* YRu2B2 in Fddd: DFT-r2SCAN atomic volume 14.3 A^3/atom
* ScPd₅Al₂ in #139: DFT-r2SCAN atomic volume 14.9 A^3/atom
* fergusonite LaNbO₄: DFT-r2SCAN atomic volume 14.0 A^3/atom [experimental value: volume 13.95 Å³/atom (diffraction)]
* CsCeMnO₃ in #63: r²SCAN+U atomic volume 20.4 A^3/atom
* Sr3Ni3Ga4 in R3m: DFT-r2SCAN atomic volume 21.3 A^3/atom
* AgAsO₂ in #5: DFT-r2SCAN atomic volume 16.7 A^3/atom
* Y₂AsS in #166: DFT-r2SCAN atomic volume 22.9 A^3/atom
* fluorite-type PtGa₂ in #225: DFT-r2SCAN atomic volume 17.4 A^3/atom [experimental value: volume 17.21 Å³/atom (diffraction)]
* NdCdIn₂ in #123: DFT-r2SCAN atomic volume 25.3 A^3/atom
* Pd₃Bi₂S₂ in #199: DFT-r2SCAN atomic volume 21.1 A^3/atom
* NbNiSi in #62: DFT-r2SCAN atomic volume 13.4 A^3/atom
* CoNbO₄ in #12: DFT-r2SCAN atomic volume 11.7 A^3/atom [experimental value: volume 11.76 Å³/atom (diffraction)]